First-principles data

DFT (PBE) run on InN₂Sc [R-3m] finished: lattice constant a = 3.283 Å, lattice constant c = 15.75 Å, density = 6.361 g/cm³, mean distance to the nearest neighbour = 2.286 Å
DFT (PBE) run on In3GaAlSb5 [Cm] finished: lattice constant a = 15.17 Å, lattice constant b = 4.571 Å, lattice constant c = 11.21 Å, density = 5.155 g/cm³, mean distance to the nearest neighbour = 2.748 Å, β of the conventional cell = 119.5 °
rVV10 run on TiMoTe4 [P-6m2], +1.2% biaxial strain in the (0001) plane finished: lattice constant a = 3.743 Å, lattice constant c = 13.85 Å, density = 6.465 g/cm³, mean distance to the nearest neighbour = 2.805 Å, shortest distance from Te to its first shell of neighbours = 2.798 Å, longest distance from Te to its first shell of neighbours = 2.812 Å
rVV10 run on NbSbTe₄ [P-6m2] finished: lattice constant a = 3.840 Å, lattice constant c = 14.54 Å, density = 6.482 g/cm³, mean distance to the nearest neighbour = 2.970 Å
DFT (PBEsol) run on S₂TaV [R-3m] finished: lattice constant a = 3.049 Å, lattice constant c = 21.26 Å, density = 8.617 g/cm³, mean distance to the nearest neighbour = 2.467 Å
r2SCAN meta-GGA run on cristobalite-type boron phosphate, (001)-plane biaxial strain: +0.75% finished: lattice constant a = 4.387 Å, lattice constant c = 6.633 Å, density = 2.752 g/cm³, mean distance to the nearest neighbour = 1.475 Å, shortest distance from B to its first shell of neighbours = 1.464 Å, longest distance from B to its first shell of neighbours = 1.464 Å; vs measured: BPO4 (tetragonal, I-4): density = 2.804 g/cm³ (X-ray density, grown by chemical transport); unstrained BPO4 (tetragonal, ordered low-cristobalite superstructure, I-4): a = 4.338, c = 6.651 Å (293 K, powder X-ray diffraction with LaB6 standard)
DFT (PBEsol) run on θ-aluminium oxide, (001)-plane biaxial strain: -4.5% finished: lattice constant a = 11.28 Å, lattice constant b = 2.788 Å, lattice constant c = 5.860 Å, density = 3.800 g/cm³, mean distance to the nearest neighbour = 1.784 Å, shortest distance from Al to its first shell of neighbours = 1.746 Å; vs measured: Al2O3 (C2/m): a = 11.795, b = 2.91, c = 5.621 Å (powder, diffraction structure refinement, on the paper's own axes); unstrained Al2O3 (θ, monoclinic, C2/m): density = 3.56 g/cm³
DFT (PBEsol) run on LaRuSi [P4/nmm], (001)-plane biaxial strain: -4.5% finished: lattice constant a = 4.020 Å, lattice constant c = 7.385 Å, density = 7.459 g/cm³, mean distance to the nearest neighbour = 2.605 Å, shortest distance from Ru to its first shell of neighbours = 2.377 Å, longest distance from Ru to its first shell of neighbours = 2.377 Å; vs measured: unstrained LaRuSi (P4/nmm): a = 4.211, c = 7.078 Å (diffraction)
DFT (PBEsol) run on TlBi [Pm-3m], at 1.5 GPa finished: lattice constant a = 3.846 Å, density = 12.06 g/cm³, mean distance to the nearest neighbour = 3.331 Å, shortest distance from Bi to its first shell of neighbours = 3.331 Å, longest distance from Bi to its first shell of neighbours = 3.331 Å, change in volume = -2.945 %; vs measured: TlBi (CsCl type (B2), Pm-3m) at ambient pressure: a = 3.99 Å
DFT (PBE) run on CoPdPr [Cmcm] finished: lattice constant a = 4.227 Å, lattice constant b = 7.294 Å, lattice constant c = 8.022 Å
DFT (PBE) run on C₂NbTa [R-3m] finished: lattice constant a = 3.168 Å, lattice constant c = 15.54 Å, density = 10.99 g/cm³, mean distance to the nearest neighbour = 2.236 Å, shortest distance from Ta to its first shell of neighbours = 2.231 Å, longest distance from Ta to its first shell of neighbours = 2.231 Å
DFT (PBEsol) run on HfTi3O8 [P-4m2] finished: lattice constant a = 3.830 Å, lattice constant c = 9.794 Å, density = 5.203 g/cm³, mean distance to the nearest neighbour = 1.962 Å